Computed values

- MgKSb (P4/nmm), -3% biaxial strain in the (001) plane: DFT-LDA static k value 11.6
- HfTaO4 (P4/mmm): DFT (PBEsol) calculated Eg 0.00 eV
- TiBaO3 (Pm-3m), on the lattice of BaSnO3: HSEsol calculated smallest valence-to-conduction band gap at the same k-point 2.983 eV; vs experiment: unstrained TiBaO3 (Pm-3m): band gap = 3.41 eV (thermal gap from high-temperature equilibrium conductivity (above 600 C), conductivity minimum vs PO2)
- Mo2S3Se (P3m1), +1% uniaxial strain along [11-20], other dimensions held: PBE+D3(BJ) calculated Eg 0.70 eV; vs experiment: Mo2S3Se (alloy, P63/mmc): optical gap = 1.79 eV (1 layer, photoluminescence)
- Na3Y3Se5S (Cm), at 1 GPa: r2SCAN meta-GGA static k value 12.4
- Ag4Zn3Sc (Im-3m): DFT (PBE) total density of states (TDOS) at EF 0.507 states/eV per atom
- TaAlN2O (C2/m), +0.8% biaxial strain in the (001) plane: DFT (PBEsol) a-axis lattice constant 7.659 Å, b 7.955 Å, cell length c 5.052 Å, density 7.023 g cm⁻³, mean nearest-neighbour distance 1.919 Å, d_min(O–first shell) 1.977 Å
- LiBF4 (P-43m): DFT (PBEsol) G_Hill 16.62 GPa, E_VRH 44.20 GPa, C11 72.89 GPa, C12 28.35 GPa, C44 13.65 GPa
- GaNaO2 (R-3m): DFT (PBEsol) (remark: doubtful) harmonic mean of the directional hole effective masses 1.329 m0
- CrGeO4 (Cmmm): SevenNet-l3i5 (machine-learned potential) G_Hill 90.33 GPa, E_VRH 238.4 GPa
- In2Sc2GaN5 (R3m): revPBE (remark: doubtful: it includes the strain energy of another functional's geometry) enthalpy of formation -0.64 eV atom⁻¹
- SnSi3 (P-4m2): GW (G0W0 from PBE) calculated smallest valence-to-conduction band gap at the same k-point 0.911 eV
- TaHf2ScO8 (I-4), +3% biaxial strain in the (001) plane, other dimensions held: HSE06 hybrid DFT calculated smallest valence-to-conduction band gap at the same k-point 5.349 eV
- Ti3PbSr2O9 (P4/mmm), at 16 GPa: r2SCAN meta-GGA average volume per atom 11.2 Å^3/atom
- ScSi2NbO8 (I-4m2): MACE-MPA-0 (machine-learned potential) bulk modulus K 199 GPa
- AlGa4In3P8 (Pm): PBE+D3 (remark: doubtful: it includes the strain energy of another functional's geometry) enthalpy of formation -0.40 eV atom⁻¹
- Ti7ZrN8 (C2/m): DFT (PBEsol) a-axis lattice constant 10.43 Å, b 6.029 Å, cell length c 5.202 Å, density 5.799 g cm⁻³, mean nearest-neighbour distance 2.090 Å, lattice parameter β (conventional cell) 109.5 deg
- Ga2InPAs2 (Imm2), -1% biaxial strain in the (001) plane: DFT (PBE) harmonic mean of the directional hole effective masses 0.085 m0
- W4Mo3 (Fmm2): EAM (force field) G_Hill 143.1 GPa, E_VRH 369.4 GPa
- CoFe (Pm-3m): DFT-LDA average volume per atom 10.6 Å^3/atom; vs experiment: volume = 11.66 Å³/atom (diffraction)
- Ti3HfSi8 (Amm2): DFT (PBEsol) electronic DOS in a window of about ±0.4 eV centered on the Fermi energy 0.282 states/eV per atom
- β-Si3N4, started as P63: HSEsol calculated smallest valence-to-conduction band gap at the same k-point 5.892 eV; vs experiment: Si3N4 (Fd-3m): band gap = 5.05 eV
- rhombohedral Al4C3 (R-3m), +3% biaxial strain in the (0001) plane: DFT (PBE) effective mass of electrons 0.31 m0
- Os2P2NCl (Pc), -0.75% uniaxial strain along [010]: DFT-LDA strain energy 1.010 meV per atom, uniaxial normal stress (compression negative) -3.063 GPa